Calculated properties

According to r²SCAN, Cu$_{3}$Ge (copper germanide) (space group Pnma) (non-spin-polarized) has a mean atomic volume of 12.5 Å³ per atom.
According to r²SCAN, LiNiH2 (space group P4/mmm) has a mean atomic volume of 7.1 Å³ per atom.
At the optB86b-vdW level, AuCl$_{4}$Cu (space group C2/c) shows a mean atomic volume of 24.2 Å³ per atom.
According to r2SCAN+rVV10, Se$_{3}$SrTe$_{3}$Y$_{2}$ (space group Pmmn) has a mean atomic volume of 27.3 Å³ per atom.
According to r²SCAN, CTi$_{7}$ (space group P3m1) has a mean atomic volume of 15.9 Å³ per atom.
At the r2SCAN+D4 level, Cl$_{7}$Ga$_{3}$H$_{6}$N$_{2}$ (space group P1) shows a mean atomic volume of 18.9 Å³ per atom.
According to r²SCAN, Al$_{2}$NbTi (space group P4/mmm) has a mean atomic volume of 16.3 Å³ per atom.
According to r²SCAN, Ag$_{4}$Sb$_{2}$Sr (space group R$\bar{3}$m) has a mean atomic volume of 23.5 Å³ per atom. Measurements on it find a volume of 23.19 Å³/atom (295 K, diffraction).
According to r²SCAN, InLiZn (space group P6$_{3}$/mmc) has a mean atomic volume of 18.6 Å³ per atom.
At the HSE level, CsO$_{6}$TeV (space group C2) shows a mean atomic volume of 14.1 Å³ per atom.
According to r²SCAN, CuFe$_{2}$InSe$_{4}$ (space group I$\bar{4}$2m) has a mean atomic volume of 23.5 Å³ per atom.
At the r2SCAN+rVV10 level, AuO$_{3}$Sb (space group C2/m) shows a mean atomic volume of 15.2 Å³ per atom.